compound, symmetry, theory, result, expt.
orthorhombic KNaCaNbAs3, "Pnma, No. 62", HSE06, calculated minimum direct energy gap 1.49 eV, -
wolframite-type magnesium tungstate, "P2/c, No. 13", r²SCANh, calculated minimum direct energy gap 4.77 eV; calculated E_gap with SO coupling 4.69 eV; density ρ 6.95 g cm⁻³; decomposition energy (negative if stable) -101 meV atom⁻¹, "band gap 4.06 eV (wolframite, direct, optical absorption), band gap 4.06 eV (wolframite, monoclinic), density 6.89 g/cm³"
trigonal CuAlHf2N4, "P3m1, No. 156", HSE06, calculated minimum direct energy gap 2.39 eV; calculated E_gap with SO coupling 2.07 eV, -
triclinic AgV2F7, "P-1, No. 2", HSE06, calculated minimum direct energy gap 2.48 eV, -